First-principles data

We ran revPBE on zinc aluminate spinel ((001) in-plane biaxial strain of +3%) and found that its atomic volume is 10.2 A^3/atom. In the lab, unstrained ZnAl2O4 (Fd-3m) shows a volume of 9.44 Å³/atom (diffraction).
We ran PBEsol on orthorhombic ordered Ta0.25Nb0.75O2 (space group Cmmm) ((001) in-plane biaxial strain of +2%) and found that its atomic volume is 11.9 A^3/atom.
We ran PBEsol on Fe2CoNi (space group P-6m2) and found that its atomic volume is 10.6 A^3/atom.
We ran PET-OMat-S+D3(BJ) (machine-learned potential) on 4H-carborundum ((0001) in-plane biaxial strain of -2.4%) and found that its atomic volume is 9.8 A^3/atom. In experiments on unstrained SiC (R3m), the volume is 10.33 Å³/atom (diffraction).
We ran MACE-MPA-0 (machine-learned potential) on orthorhombic Ag1 In1 S1 Se1 (space group I212121) and found that its atomic volume is 27.2 A^3/atom.
We ran CHGNet 0.3.0 (machine-learned potential) on ilmenite-type manganese metastannate and found that its atomic volume is 12.6 A^3/atom. In experiments on it, the volume is 12.02 Å³/atom (diffraction).
When tetragonal RuCu2Al6 intermetallic (space group I4/mmm) is calculated with vdW-DF-cx, the atomic volume is 16.6 A^3/atom.
When orthorhombic ordered Ga0.5Al0.5As0.5Sb0.5 (space group Pmm2) ((001) in-plane biaxial strain of -1%) is calculated with PBE, the atomic volume is 26.5 A^3/atom.
When rhombohedral magnesium metasilicate (space group R3c) (ε_[0001] = -3%, uniaxial) is calculated with PBE, the atomic volume is 8.5 A^3/atom. Measurements on unstrained MgSiO3 (Pbca) find a volume of 10.43 Å³/atom (diffraction).
We ran PET-OMat-S (machine-learned potential) on tetragonal La3 N3 O4 Ti2 (space group I-4m2) (at p = 8 GPa) and found that its atomic volume is 12.9 A^3/atom.
We ran PET-OMat-S (machine-learned potential) on rhombohedral zirconium molybdenum nitride (ZrMoN2) (space group R-3m) (at p = 20 GPa) and found that its atomic volume is 10.4 A^3/atom.
We ran LDA on cubic perovskite PbSnO3 (space group Pm-3m) (at 8 GPa) and found that its atomic volume is 12.5 A^3/atom. Measurements on PbSnO3 (Fd-3m) at ambient pressure find a volume of 15.39 Å³/atom (diffraction).
When tetragonal La2 Ni1 O6 Si1 (space group P4/mmm) (at p = 6 GPa) is calculated with PBEsol, the atomic volume is 10.5 A^3/atom.
When trigonal In2 La1 O6 Sb1 (space group P-3m1) (at p = 3 GPa) is calculated with PBEsol, the atomic volume is 14.7 A^3/atom.
We ran MACE-MPA-0 (machine-learned potential) on tetragonal barium gallium tantalum oxide (Ba2GaTaO6) (space group P4/mmm) ((100) in-plane biaxial strain of +1.2%) and found that its atomic volume is 14.1 A^3/atom.
We ran r²SCAN on rhombohedral ordered Ga1.5Al0.5O3 (space group R3) and found that its atomic volume is 9.4 A^3/atom.